Calculated properties

| crystal | space group | case | experimental value | theory | remark | result |
|---|---|---|---|---|---|---|
| N11Si6Y3 | P4bm | uniaxial [001] strain of -2% | - | PBE | - | a-axis lattice constant 9.988 angstrom; length of lattice vector c 4.790 angstrom; mass per unit volume 4.095 g cm⁻³; mean nearest-neighbour distance 1.817 angstrom; distance from nitrogen to the closest atom in its first coordination shell 1.683 angstrom; d_max from N to its first coordination shell 1.752 angstrom |
| vacancy-ordered double perovskite Cs2HfI6 | - | ε_biax = +2% in the (110) plane | - | r2SCAN | - | E(ε) − E(0) 2.219 meV/atom; mean in-plane stress σ∥ (positive = tensile) 0.371 GPa |
| Ag6BiSb | P-6m2 | - | - | PET-MAD-S 1.6 (machine-learned potential) | - | volume 21.8 A^3/atom |
| Fe9Ni2Pt | P4/mmm | - | - | PBE | - | density of electronic states g(E) within roughly 0.4 eV on either side of the Fermi level 1.006 states/eV per atom; spin polarization around the Fermi energy -43.79 %; largest atomic spin magnetic moment 2.727 μ_B |
| Co4RuSi10 | I4/mmm | ε_biax = +2% in the (001) plane | - | PBE | - | out-of-plane strain normal to (001) -2.655 % |
| wurtzite AlN | P63mc | at 2.5 GPa | AlN (hexagonal, P63mc) at ambient pressure: band gap 6.0 eV | GW (G0W0@PBE) | - | calculated smallest valence-to-conduction band gap at the same k-point 5.894 eV |
| InN2Sc | R-3m | - | - | PET-OMAD-S+D3(BJ) (machine-learned potential) | - | volume 11.6 A^3/atom |
| α-cristobalite SiO2 | P41212 | - | highest zone-centre phonon 1196 cm⁻¹ (powder, infrared spectroscopy) | Vashishta (force field) | without LO-TO splitting | top zone-centre optical mode 593 cm-1 |
| Ba3Mo2O7 | I4/mmm | in the unit cell of Ba3Zr2O7 | - | PBE | - | density of electronic states g(E) within roughly 0.4 eV on either side of the Fermi level 0.393 states/eV per atom |
| Ni4W3MoO16 | C2 | - | - | PBE+U | - | volume 11.2 A^3/atom |
| Ba2O6TiZr | Fm-3m | - | - | PBEsol | - | formation energy per atom -3.31 eV per atom |
| In2GaAlO6 | Cm | +4.5% biaxial strain in the (001) plane, other dimensions held | - | MACE-MPA-0 (machine-learned potential) | - | E(ε) − E(0) 35.61 meV/atom; mean in-plane stress σ∥ (positive = tensile) 8.997 GPa |